B2 YZn by optB88-vdW (remark: doubtful) → average DOS within approximately ±0.4 eV of the Fermi level 0.922 states/eV per atom
Ga1 N1, neutral V_N defect, supercell size: 36 atoms, chemical potential limit: N-rich by PBE → defect formation energy 3.60 eV
As1 Na3 S4 (space group P-421c, no. 114) by PBE+D3 → harmonic mean of the directional hole effective masses 0.967 mₑ
Ge1 La1 Pt1(110) surface (space group I41md, no. 109), thickness t = 6.1 Å by r2SCAN (remark: doubtful: it includes the strain energy of another functional's geometry) → γ_surf 1.10 J m⁻²
r-BN (space group R3m), sheet, 3 layers by HSE06@PBE (remark: doubtful) → ionization potential (IP) 6.42 eV
Bi1 Na1 O6 Sn1 Ti1 (space group R3, no. 146) by PBEsol → enthalpy of formation -2.07 eV atom⁻¹
Ca1 In2 Si2 (space group P4mm, no. 99) by optB88-vdW → enthalpy of formation 0.09 eV atom⁻¹
S3 Se1 Sn1 Ta1 (space group Pm, no. 6), Ga_Sn defect, 1/4 substitution by rev-vdW-DF2 → average DOS within approximately ±0.4 eV of the Fermi level 0.296 states/eV per atom
Al1 Ga3 N4(11-20) surface (space group P3m1, no. 156), thickness t = 8.0 Å by PET-OMAD-S (machine-learned potential) → γ_surf 1.95 J m⁻²
CuZn2InSe4 (space group I-42m), neutral Se vacancy, 32-atom cell, from the pure elements by PBE (remark: doubtful: it includes the strain energy of another functional's geometry) → defect formation energy 2.33 eV
cubic SrSnO3 (space group Pm-3m) by MACE-MPA-0+D3(BJ) (machine-learned potential) → Hill-averaged shear modulus G_H 89.07 GPa, aggregate Young's modulus Y (VRH) 222.5 GPa, elastic constant C11 292.8 GPa, elastic constant C12 75.20 GPa, elastic constant C44 77.89 GPa, Voigt-Reuss-Hill Poisson ratio ν_VRH 0.249
Ir1 O4 Ti1 (space group Cmmm, no. 65), N_O defect (next to 2 Ir and 1 Ti), 6.25% N doping by r2SCAN → average DOS within approximately ±0.4 eV of the Fermi level 0.339 states/eV per atom
LiH2N (space group C2), O substituting for N, 1 in 8 by r2SCAN → total spin moment m_s of the cell 0.958 μ_B, maximum site-projected spin moment 0.084 μ_B
Mo4 S5 Se1 Te2 (space group Cm, no. 8) by LDA → calculated smallest valence-to-conduction band gap at the same k-point 0.840 eV
Sb4Se3Te3 (space group C2/m), (010) surface, 6.2 Å film by PBEsol+D3(BJ) (remark: doubtful: it includes the strain energy of another functional's geometry) → γ_surf 0.79 J m⁻²
Pb3 Sn1(0001) surface (space group P63/mmc, no. 194), thickness t = 14.1 Å by PBEsol → mean NN distance 3.282 Å, distance between the top and bottom atomic planes of the slab 10.97 Å, minimum interatomic distance 3.241 Å
Hg2 In1 (space group I4/mmm, no. 139) by optB88-vdW → average DOS within approximately ±0.2 eV of the Fermi level 0.347 states/eV per atom, mean magnitude of the group velocity on the Fermi surface 12.75 10⁵ m/s
Hf2 S1 Se1 Te2 (space group Cm, no. 8), As_S defect, 1/6 substitution by LDA → average DOS within approximately ±0.4 eV of the Fermi level 0.210 states/eV per atom
monoclinic Cr3Te4(110) surface, thickness t = 11.2 Å by PBEsol → average DOS within approximately ±0.2 eV of the Fermi level 0.374 states/eV per atom, near-E_F spin polarization 93.49 %, maximum site-projected spin moment 3.238 μ_B
Co3InSnS2 (space group R-3m) by PBEsol → cell parameter a 5.216 Å, cell length c 13.39 Å [experiment: a = 5.319 Å (rhombohedral)]
Br1 K1 O3, (11-20) surface slab, roughly 12 Å in thickness, outermost O sites occupied by Se by PBE0@PBE → ionization potential (IP) 6.95 eV
RbCl (space group Pm-3m), (110) surface, 13.7 Å film by PBEsol+D3 → CBM depth below vacuum 0.42 eV [experiment: RbCl (Fm-3m): electron affinity 0.5 eV (film, photoelectric yield with synchrotron radiation)]
Mg3 O4 Zn1(110) surface (space group P4/mmm, no. 123), thickness t = 4.3 Å by PBE → ionization potential (IP) 4.93 eV
C1 Ge2 N8 Si3 (space group Pm, no. 6) by LDA → electron effective mass 0.60 mₑ
As1 In2 Sb1(11-20) surface (space group P3m1, no. 156), thickness t = 6.7 Å by PBEsol → calculated smallest valence-to-conduction band gap at the same k-point 1.074 eV [experiment: InAs0.50Sb0.50 (alloy, zinc blende, F-43m): band gap 0.11 eV (film, 5 K, magneto-infrared transmission)]
rutile-type SiO2 by PBEsol → cell parameter a 4.197 Å, cell length c 2.679 Å, density 4.229 g/cm³, mean NN distance 1.766 Å, minimum interatomic distance 1.766 Å [experiment: a = 4.179, c = 2.665 Å (stishovite, 298 K, X-ray diffraction), density 4.28 g/cm³ (stishovite, 298 K, crystallographic)]
Al1 As3 Ga1 In1(11-20) surface (space group P3m1, no. 156), thickness t = 8.2 Å by PBEsol → ionization potential (IP) 5.11 eV
InAlO3 (space group R32), neutral Al-on-In antisite, 40-atom cell by PBEsol+D3(BJ) → calculated largest E_g near the Fermi energy 2.629 eV, calculated E_gap (HOMO-LUMO) 2.629 eV
Ge2 Si1 (space group P21/m, no. 11), P_Si defect, 1/8 substitution by LDA → calculated E_gap (HOMO-LUMO) 0.000 eV
beta-Si3N4(0001) surface, thickness t = 4.4 Å by PBE → γ_surf 2.81 J m⁻² [experiment: Si3N4 (phase not stated): mean surface energy 1.8 J/m² (clean powder)]
Al2 C4 Mo3 Nb3 (space group P-3m1, no. 164) by MACE-MPA-0 (machine-learned potential) → Hill-averaged shear modulus G_H 103.0 GPa, aggregate Young's modulus Y (VRH) 260.9 GPa, elastic constant C11 328.9 GPa, elastic constant C12 124.7 GPa, elastic constant C13 124.8 GPa, elastic constant C33 274.5 GPa
body-centered cubic K(111) surface, thickness t = 7.6 Å by revPBE → γ_surf 0.25 J m⁻² [experiment: K (Im-3m): mean surface energy 0.12 J/m²]